Calculated properties

At the DFT (PBE) level, WN in P63/mmc, hexagonal shows a heat of formation of -0.18 eV/atom. Experiment gives WN (δ, WC-type, P-6m2) a formation enthalpy of -24.5 kJ/mol (298 K). According to PET-OMAD-S (machine-learned potential), CdHgAs4 in F222 (1 + 1 superlattice) has a heat of formation of 0.01 eV/atom. At the r2SCAN meta-GGA level, KAgTa2O6 in P4/mmm, tetragonal (2/2 superlattice) (remark: doubtful: it includes the strain energy of another functional's geometry) shows a heat of formation of -2.59 eV/atom. At the r2SCAN meta-GGA level, ZrSnS3Te in P21, monoclinic (4/4 superlattice) shows a heat of formation of -0.80 eV/atom. According to r²SCAN+rVV10, a 2D sheet of SrPbPI (remark: doubtful: it includes the strain energy of another functional's geometry) has a heat of formation of -1.09 eV/atom. According to DFT (PBE), CsLaHfZrO6 in Cm, monoclinic (1/1 superlattice) has a heat of formation of -3.14 eV/atom. According to DFT (PBEsol), PtPdGe2 in Pmc21, orthorhombic (remark: doubtful: it includes the strain energy of another functional's geometry) has a heat of formation of -0.51 eV/atom. According to r2SCAN meta-GGA, cubic perovskite CsCdBr3 in Pm-3m, cubic has a heat of formation of -1.58 eV/atom. Experimentally, CsCdBr3 (P63/mmc) has a formation enthalpy of -743 kJ/mol, or -1.54 eV/atom (powder, 298.1 K, solution calorimetry). At the DFT (PBEsol) level, ordered PbHf0.5Zr0.5O3 in P4mm, tetragonal (2/2 superlattice) shows a heat of formation of -2.61 eV/atom. According to DFT (PBEsol), ordered In0.5Al0.5P0.5Sb0.5 in P3m1, trigonal has a heat of formation of -0.18 eV/atom. According to MS2, Al2SbAs in P-4m2 (1 + 1 superlattice) has a heat of formation of -0.38 eV/atom. According to MACE-MPA-0 (machine-learned potential), Nb2CN in Pmm2, orthorhombic has a heat of formation of -0.62 eV/atom. At the r2SCAN meta-GGA level, NiCuAl in P3m1, trigonal (remark: doubtful: it includes the strain energy of another functional's geometry) shows a heat of formation of -0.14 eV/atom. According to WC, TiPtSiGe in Pm, monoclinic (1/1 superlattice) (remark: doubtful: it includes the strain energy of another functional's geometry) has a heat of formation of -0.58 eV/atom. At the PBE+D3(BJ) level, a 2D sheet of CuAl2S4 shows a heat of formation of -0.76 eV/atom. At the PET-OMat-S (machine-learned potential) level, Ta2N in R-3m shows a heat of formation of -0.76 eV/atom. As measured, Ta2N (hexagonal L'3, P63/mmc) has a formation enthalpy of -64.7 kcal/mol (298 K).